When ilmenite sodium antimonate (R-3, No. 148) (under biaxial strain of +0.5% in the (0001) plane) is calculated with DFT (r2SCAN), the mean electron mass is 0.40 m_e.

When tetragonal niobium pentoxide (Nb2O5) (I4/mmm, No. 139) is calculated with RPBE, the energy of formation is -2.49 eV/atom. Experimentally, Nb2O5 (phase not stated) has a formation enthalpy of -1901 kJ/mol (298 K).

When stishovite (silica) (under an applied pressure of 8 GPa) is calculated with BLYP+D3, the volume is 7.9 Å³/atom. Experiment gives SiO2 (P42/mnm) at ambient pressure a volume of 7.75 Å³/atom (diffraction).

When hexagonal K3Bi (P63/mmc) is calculated with PBE+SOC, the calculated band gap is 0.00 eV.

We ran PBE+U on tetragonal RbYCrO4 (P4/nmm, No. 129) and found that its lattice constant a is 3.884 Å and its lattice constant c is 13.08 Å.

We ran PET-OMAD-S (machine-learned potential) on tetragonal potassium bifluoride (KHF2) (I4/mcm, No. 140) (under biaxial strain of +1.2% in the (110) plane) and found that its volume is 13.6 Å³/atom. In the lab, unstrained KHF2 (I4/mcm) shows a volume of 13.68 Å³/atom (diffraction).

We ran DFT (PBEsol) on trigonal Ti2W3CN4 (P3m1, No. 156) and found that its energy of formation is -0.95 eV/atom.

We ran DFT (PBE) on hexagonal Ba2CuSe3 (P-6, No. 174) and found that its volume is 40.5 Å³/atom.